Computed values

- orthorhombic MgSiN2 (Pna21): r2SCAN+D3(BJ) static dielectric constant 8 [lab value: static permittivity 10 (powder)]